formula	space group	system	functional	remark	result	experiment
15R-ZnS	R3m	-	hybrid DFT (HSE06)	-	a 3.839 Å; lattice constant c 47.13 Å; volumetric mass density 4.035 g/cm3; average nearest-neighbor distance 2.352 Å; shortest Zn–neighbor distance in the first coordination shell 2.350 Å; longest Zn bond length in the first coordination shell 2.357 Å	a = 3.82, c = 46.8 Å (15R, hexagonal axes); ZnS (wurtzite, P63mc): density 4.088 g/cm³
Cs4RbAuO2S	P4/mmm	-	hybrid DFT (HSE06)	-	volume per atom 36.1 Å3/atom	-
BiFe2AlO6	P4/mmm, tetragonal	-	DFT (r2SCAN)	-	magnetic moment 0.70 μB per atom	-
TaW2	Fd-3m	-	MACE-MPA-0 (machine-learned potential)	-	longitudinal sound speed in the polycrystalline material 4.843 km s⁻¹; aggregate shear-wave velocity V_S 2.329 km s⁻¹; Debye temperature from elastic constants 301.0 K	-
Pt	Fm-3m	-	DFT (PBEsol)	-	bulk modulus 290 GPa	bulk modulus 278 GPa
PdNi2B	Cmcm, orthorhombic	-0.5% biaxial strain in the (001) plane	MACE-MPA-0 (machine-learned potential)	-	volume per atom 10.6 Å3/atom	-
NbCr2Se5S	Cm, monoclinic	-	hybrid DFT (HSE06)	-	magnetic moment 0.61 μB per atom	-
LiBi3O8	C2/m	-	mBEEF	-	volume per atom 14.8 Å3/atom	-
Rb2AsGeH	P21/m	-	DFT (r2SCAN)	-	bulk modulus 22 GPa	-
Ta2MoO8	Cmm2, orthorhombic	at 5 GPa	DFT (r2SCAN)	-	volume per atom 13.5 Å3/atom	-
MoCrSb4	Cm	-	hybrid DFT (HSE06)	-	magnetic moment 0.00 μB per atom	-
HfTiIn4Al6	I-42m	-	hybrid DFT (HSE06)	-	volume per atom 19.8 Å3/atom	-
Mg2PbZnTe4	Pm, monoclinic	-	TM	-	strong-absorption onset (α = 10 μm⁻¹) 2.001 eV; reflectance at 589 nm 34.76 %; index of refraction at 589 nm 3.755; imaginary refractive index (589 nm) 0.642; index of refraction at 193 nm 1.210; imaginary refractive index (193 nm) 2.132	-
VMo2C2	R-3m, rhombohedral	-	hybrid DFT (HSE06)	-	calculated band gap 0.00 eV	-
Cr6AgSe8	R-3, rhombohedral	-	SevenNet-l3i5 (machine-learned potential)	-	volume per atom 18.8 Å3/atom	-
TaPtS4	P2/m	at 2 GPa	HSE06+D3(BJ)	-	volume per atom 17.9 Å3/atom	-
Ca2In	Pnma	+1% biaxial strain in the (001) plane	PET-MAD-S 1.6 (machine-learned potential)	-	volume per atom 32.5 Å3/atom	unstrained Ca2In (Pnma): volume 32.53 Å³/atom (diffraction)
B2 scandium arsenide	-	-	DFT (r2SCAN)	-	enthalpy of formation -1.01 eV per atom	ScAs (Fm-3m): formation enthalpy -268 kJ/mol (298 K, thermochemical tables)
half-Heusler TiPtSn	F-43m, cubic	-	DFT (PBEsol)	-	calculated band gap 0.81 eV	-
21R-SiC	R3m	at 4 GPa	GFN1-xTB (tight binding)	-	reciprocal of the direction-averaged inverse hole effective mass 0.893 m₀	SiC (phase not stated) at ambient pressure: hole mass 1 m_e (mean value)
HfCu4Zn	F-43m, cubic	-1.5% uniaxial strain along [110]	DFT (r2SCAN)	-	N(E) within ~0.2 eV of E_F 0.170 states/eV per atom; energy relative to the unstrained structure 1.972 meV per atom; stress along the uniaxial loading direction (positive for tension) -3.087 GPa	-
TeSe	F-43m, cubic	-	hybrid DFT (HSE06)	doubtful: it includes the strain energy of another functional's geometry	total-energy difference E − E_P1 607.3 meV per atom	-
C4H6N4O3S2	P-1, triclinic	at 1 GPa	HSE06+BSE	-	E_B of the lowest-lying direct exciton 1.794 eV; energy of the lowest optically active exciton 3.516 eV; real part of the complex refractive index at 589 nm with excitonic effects 1.906	-
L12 Cu3Au	-	-	DFT (LDA)	-	bulk modulus 193 GPa	bulk modulus 152 GPa